Computed values

## SrCdMn$_{2}$O$_{6}$ (Pmn2$_{1}$, no. 31)
r2SCAN+U results
formation energy: -2.0 eV/atom

## FrFeF$_{3}$ (Ama2, no. 40)
r2SCAN+U results
density: 6.39 g/cm³
energy above competing phases: 10 meV/atom

## Ca3LaSbTe3 (P42/mcm)
r2SCAN results
volume: 33 Å³/atom

## K$_{2}$P$_{3}$ (Fddd, no. 70)
DD-RSH-CAM results
calculated band gap: 2.3 eV

## BaSnF6 (P63/mmc)
PBE results
density: 3.18 g/cm³
energy above competing phases: 11 meV/atom
cohesive energy: 4.56 eV/atom

## Ca$_{2}$Ti$_{5}$O$_{12}$ (P-1, no. 2)
r2SCAN results
electronic permittivity by r2SCAN: 5.69

## manganese monochloride (MnCl) (R-3m, no. 166)
r2SCANh results
formation energy: -1.1 eV/atom

## strontium digermanide (SrGe$_{2}$) (I4$_{1}$/amd, no. 141)
r2SCAN results
formation energy: -0.5 eV/atom

## ThFe$_{4}$Al$_{8}$ (I4/mmm, no. 139)
r2SCAN results
density: 5.70 g/cm³
energy above competing phases: -38 meV/atom
cohesive energy: 4.46 eV/atom
states at Fermi level: 0.49 per eV per atom

## rock-salt NaCl (Fm-3m)
r2SCAN results
shear modulus: 17.1 GPa
Young's modulus: 43 GPa
experimental value: shear modulus = 14.9 GPa (halite, isotropic polycrystalline average), Young's modulus = 40 GPa (polycrystal, hot forged)

## CrMoF6 (P21/c)
r2SCAN results
magnetic moment: 0.0 μB/atom

## praseodymium borate (PrBO$_{3}$) (Pnma, no. 62)
G₀W₀@r2SCAN results
remark: 4f levels left out
calculated excess of the least direct gap over the band gap by G0W0, before the exciton: 0.00 eV

## SmNi₄Cd (F4̄3m, no. 216)
PBEsol results
density: 9.75 g/cm³
states at Fermi level: 0.72 per eV per atom

## CuMg$_{2}$O$_{3}$ (C2/c, no. 15)
a study of an altermagnet's splitting in HSE06 (with r2SCAN's k-mesh correction) results
remark: from a coarse k-mesh
mean altermagnetic splitting in HSE06: 0.091 eV

## sulfur tetrachloride (SCl$_{4}$) (P-1, no. 2)
r2SCAN+D4 results
remark: without LO-TO splitting
highest zone-center phonon: 454 cm-1

## Cs$_{2}$GeI$_{6}$ (Fm-3m, no. 225)
HSE06 results
calculated band gap: 0.1 eV

## Mg$_{2}$HgF$_{6}$ (P-31m, no. 162)
r2SCAN results
formation energy: -3.1 eV/atom

## ZrICl (C2/m, no. 12)
HSE06 results
calculated least direct gap: 1.06 eV

## RbHfOF3 (P21/m)
r2SCAN results
magnetic moment: 0.0 μB/atom

## LaVOTe$_{2}$ (C2/m, no. 12)
r2SCAN results
remark: the magnetic order is undecided
magnetic moment: 0.4 μB/atom

## RbInH2 (Cmcm)
DD-r2SCANH with spin-orbit coupling results
calculated band gap: 1.9 eV

## distorted rutile molybdenum dioxide
r2SCAN results
spin polarisation of the current, negative for the minority spin: 0.0 %

## Ca$_{3}$Mn$_{2}$CoSi$_{3}$ (C2/m, no. 12)
r2SCAN results
density: 3.44 g/cm³
energy above competing phases: 68 meV/atom
cohesive energy: 3.96 eV/atom
states at Fermi level: 0.26 per eV per atom

## Fe2SiS4 (Fd-3m)
r2SCAN results
volume: 17 Å³/atom
experimental value: Fe2SiS4 (Pnma): volume = 18.54 Å³/atom (diffraction)

## CrRe$_{3}$Co$_{2}$B$_{3}$ (Amm2, no. 38), spin-restricted
r2SCAN results
bulk modulus: 362 GPa

## Pr5Si3O12N (Pm)
r2SCAN results
remark: 4f moments left out
magnetic moment: 0.0 μB/atom

## CaRh$_{4}$As$_{3}$ (P4/mmm, no. 123)
r2SCAN results
bulk modulus: 133 GPa

## Mn$_{2}$WO$_{6}$ (P312, no. 149)
r2SCAN+rVV10 results
formation energy: -2.2 eV/atom

## Ca3Al2As4 (C2/c)
r2SCAN+rVV10 results
calculated least direct gap: 1.39 eV

## BaLaBiMnO$_{6}$ (P-1, no. 2)
r2SCAN+U results
density: 7.45 g/cm³

## Be$_{2}$B$_{2}$O$_{5}$ (Imm2, no. 44)
r2SCAN results
volume: 7 Å³/atom

## potassium ferrite (KFeO$_{2}$) (I-42d, no. 122)
HSE06 results
formation energy: -1.8 eV/atom
experimental value: KFeO2 (Pbca): formation enthalpy = -691 kJ/mol, or -1.79 eV/atom (298 K, thermochemical tables)